DFT results

Compound	Space group	Case	Functional	Remark	Ionization energy [eV]	experiment
monoclinic TiS₃ (titanium trisulfide)	No. 11	2D form, 2-layer slab	HSE06 hybrid DFT	-	5.8	-
(0 1 0) monoclinic magnesium tin oxide MgSnO₂ surface	No. 11	7.1 Å thick film	DFT (PBEsol)	-	4.6	-
(0001) β-silicon nitride surface	-	7.3 Å thick film	PBE+D3	-	5.8	-
monoclinic CrP₂Se₈V	No. 5	2D form, 1L	HSE06 hybrid DFT	doubtful: this k-mesh is coarse for a metal	5.9	-
(0001) A-type scandium oxide surface	-	16.7 Å thick film	DFT (PBEsol)	-	6.9	-
monoclinic SSe₃SnZr	No. 8	2D form, 1L	r2SCAN+rVV10	-	6.3	-
(0001) α-quartz germanium dioxide surface	No. 154	5.8 Å thick film	DFT-LDA	-	8.5	-
(112̄0) rhombohedral HgMgSeTe surface	No. 160	4.4 Å thick film	DFT (PBEsol)	-	5.6	-
MgTe	P63mc	(10-10) surface, 7.9 Å film	HSE06@PBE	-	6.1	-
(112̄0) rhombohedral SeTe₄Zn₅ surface	No. 160	6.4 Å thick film	DFT (PBEsol)	-	5.3	-
(1 1 0) orthorhombic AsGa₂P surface	No. 26	3.4 Å thick film	PW91	-	5.5	-
(0 0 1) orthorhombic ClNaO₄ surface	No. 63	7.1 Å thick film	PW91	-	7.4	-
AlN	F-43m	(110) surface, 10.8 Å film	revPBE	-	5.5	AlN (P63mc): ionisation energy = 9.5 eV (air-exposed epitaxial film, unchanged after sputter and anneal, synchrotron ARUPS)
HgTe	-	(110) film, about 7 Å thick	DFT (PBE)	-	5.0	-
(112̄0) trigonal Cd₂MgSeTe₂ surface	No. 156	4.5 Å thick film	DFT (PBE)	-	5.7	-
(1 0 0) rutile titanium dioxide surface	No. 136	13.9 Å thick film	HSE06 hybrid DFT	-	8.6	TiO2 (P42/mnm): ionisation energy = 7.36 eV (single crystal, (001) face, photoelectron spectroscopy)
(1 0 0) t-hafnium oxide surface	-	7.2 Å thick film	HSE06@PBE	-	7.1	-
SSeW	-	2D form	HSE06@PBE	doubtful	6.0	-
BiSbTe3	R3m	sheet, 2 layers	r2SCAN meta-GGA	doubtful	4.9	-
tetragonal zircon BiVO4	I41/amd	(110) surface, 7.8 Å film	DFT (PBE)	-	7.5	-
monoclinic hafnium zirconium sulfide HfZrS₄	No. 12	2D form, 4-layer slab	HSE06@PBE	-	6.8	-
monoclinic LiYO2	P21/c	(010) surface, 6.1 Å film	HSE06@PBE	-	5.8	-
Ga2SeS	R3m	sheet, 1 layer	PBE+D3(BJ)	doubtful	5.9	-
(112̄0) trigonal lutetium yttrium nickel antimonide LuY₂Ni₃Sb₃ surface	No. 156	9.0 Å thick film	DFT (PBE)	-	3.6	-